Computed values

Formula, Symmetry, System, Theory, Remark, Result, lab value
PtHfS3Se, Pm, "2D sheet, 1 layer", HSE03, -, calculated minimum direct energy gap 1.903 eV; hole effective mass (harmonic mean over directions) 0.590 m_e, -
Al2O3, C2/c, -, LAK, -, calculated minimum direct energy gap 5.434 eV, "Al2O3 (α, corundum, R-3c): band gap = 8.75 eV"
(001) Tl2MgCl4 surface, C2/m, 15.1 Å film, HSE06, -, calculated minimum direct energy gap 4.691 eV, -
LuKO2, P63/mmc, -, r²SCAN+D3(BJ)-ATM, -, calculated minimum direct energy gap 4.326 eV, -
Cu2GeS3, Fdd2, "(010) surface, 5.6 Å film", HSE06, -, calculated minimum direct energy gap 1.342 eV, "bulk Cu2GeS3 (Cc): band gap = 1.65 eV (powder, 295 K, quantum-efficiency edge)"
CeH2P2O6, P-3m1, -, HISS, -, calculated minimum direct energy gap 4.027 eV, -
Cd4HgSe5, R3m, "(11-20) surface, 8.6 Å film", HSE06, -, calculated minimum direct energy gap 1.989 eV, -
(100) Ag2MgGeO4 surface, I-4, 10.0 Å film, LDA, -, calculated minimum direct energy gap 0.741 eV, -
(100) HgNaPS4 surface, I-4, 12.7 Å film, r2SCAN, "doubtful: the cells may differ in a second way, such as a distortion that only some of them made, so their differences needn't come from the stated change", calculated minimum direct energy gap 2.652 eV, -
Cu2CdSiS4, I-42m, "(100) surface, 13.5 Å film", HSE06, -, calculated minimum direct energy gap 2.063 eV, "bulk Cu2CdSiS4 (orthorhombic, Pmn21): band gap = 2.45 eV"
SnMgN2, Pna21, -, LDA, -, calculated minimum direct energy gap 1.300 eV, "SnMgN2 (alloy, Fm-3m): band gap = 2.3 eV"
TiS2I2, P-1, -, HISS, -, calculated minimum direct energy gap 2.207 eV, -
Ca2SCl2, R-3m, -, r²SCAN+D4, -, calculated minimum direct energy gap 4.702 eV, -
(010) honeycomb IrLi2O3 surface, -, 8.4 Å film, HISS+SOC, -, calculated minimum direct energy gap 1.526 eV, bulk IrLi2O3 (C2/m): band gap = 0.34 eV (optical conductivity onset)
(010) Hg5BeTe6 surface, Cm, 13.5 Å film, PBEsol, -, calculated minimum direct energy gap 0.584 eV, -
(10-11) CeLi2N2 surface, P-3m1, 10.7 Å film, LAK, -, calculated minimum direct energy gap 1.658 eV, -
(100) MgCaGe surface, Pnma, 18.5 Å film, r²SCAN+rVV10, -, calculated minimum direct energy gap 0.415 eV, -
W3S4Te2, Cm, "sheet, 2 layers", HLE16, doubtful: the gap is so narrow that the bands may be crossed or inverted, calculated minimum direct energy gap 0.127 eV, -
KAgC2, P4/mmm, -, HSE06, -, calculated minimum direct energy gap 3.636 eV, -
Ga5In3Se4S4, Pm, -, HISS, -, calculated minimum direct energy gap 2.117 eV; hole effective mass (harmonic mean over directions) 0.395 m_e, -
(11-20) Au2Ca2PSb surface, P3m1, 6.7 Å film, HSE06, -, calculated minimum direct energy gap 1.811 eV, -
BeHgS2, R3m, "(11-20) surface, 7.5 Å film", HSE06, -, calculated minimum direct energy gap 2.619 eV, -
AlInO3, Pnma, -, HSE06, -, calculated minimum direct energy gap 4.210 eV, -
TaO2I, Cmcm, "2D sheet, 1 layer", HSE12s, -, calculated minimum direct energy gap 1.976 eV; hole effective mass (harmonic mean over directions) 0.602 m_e, -